YCuAs2 (P4/nmm): theory against experiment

Debye temperature. Calculations give 364.1 K with DFT (PBEsol) and 311.4 K with PET-OMAD-S (machine-learned potential). Measurements give 265 K (polycrystal, calorimetric, heat-pulse calorimetry).

Volume. Calculations give 18.26 Å³/atom with revTPSS, 18.49 Å³/atom with r²SCAN+rVV10, 19.03 Å³/atom with MACE-MPA-0 (machine-learned potential), 18.53 Å³/atom with optB86b-vdW, 18.72 Å³/atom with DFT (r2SCAN), 18.12 Å³/atom with DFT (PBEsol), 17.61 Å³/atom with DFT (LDA), 18.89 Å³/atom with PET-OMat-S (machine-learned potential), 18.92 Å³/atom with DFT (PBE), 18.98 Å³/atom with SevenNet-0 (machine-learned potential) and 18.1 Å³/atom with PET-OMAD-S (machine-learned potential). In the lab it is 18.67 Å³/atom (293 K, diffraction).

Lattice constant c. Calculations give 9.697 Å with DFT (PBEsol), 9.885 Å with DFT (PBE) and 9.921 Å with DFT (r2SCAN). In the lab it is 9.881 Å (293 K, diffraction).